Calculated properties

Within r2SCAN meta-GGA, Cu4TiSe4 in P-42m, No. 111 is found to have a V/N of 20.4 Å³ per atom.

Within r²SCAN+U, BaYFe4O8 in P1, No. 1 is found to have a V/N of 13.9 Å³ per atom.

PI4Cl3 in Cm, No. 8 was studied in r²SCAN+D4, where its V/N equals 41.1 Å³ per atom.

Within r2SCAN meta-GGA, CuCr4VS8 in Cm, No. 8 is found to have a V/N of 17.0 Å³ per atom.

Within r²SCAN+rVV10, TiS2 in Ibam, No. 72 is found to have a V/N of 27.1 Å³ per atom. As measured, TiS2 (C2/m) has a volume of 39.12 Å³/atom (diffraction).

Heusler Fe2VGa (spin-restricted) was studied in r2SCAN meta-GGA, where its V/N equals 11.3 Å³ per atom.

NiCoVSe4 in Imma was studied in r2SCAN meta-GGA, where its V/N equals 19.4 Å³ per atom.

LaAs2 in C2/m, No. 12 was studied in r2SCAN meta-GGA, where its V/N equals 25.2 Å³ per atom. Experimentally, LaAs2 (Cc) has a volume of 24.90 Å³/atom (295 K, diffraction).

Within r²SCAN+U, NiMnF4 in I4/mcm, No. 140 is found to have a V/N of 11.2 Å³ per atom.

Within r²SCAN+U, Li3NiFe2F12 in I41md, No. 109 is found to have a V/N of 10.6 Å³ per atom.

CsCu2VS4 in Ama2 was studied in r²SCAN+rVV10, where its V/N equals 23.3 Å³ per atom.

VTcBr2Cl4 in C2, No. 5 was studied in r²SCAN+U+rVV10, where its V/N equals 24.4 Å³ per atom.

CeNi2 in Fd-3m was studied in DFT (PBE), where its V/N equals 15.5 Å³ per atom. In experiments on it, the volume is 15.71 Å³/atom (diffraction).

SbOF in Cc, No. 9 was studied in DFT (PBE), where its V/N equals 18.7 Å³ per atom. When SbOF (Pnma) is measured, the volume is 16.62 Å³/atom (diffraction).

Within r2SCAN meta-GGA, TlYSe4 in P4/nbm is found to have a V/N of 27.1 Å³ per atom.

Within r2SCAN meta-GGA, BaCu2O2 in I41/amd, No. 141 is found to have a V/N of 16.5 Å³ per atom. In experiments on it, the volume is 16.48 Å³/atom (diffraction).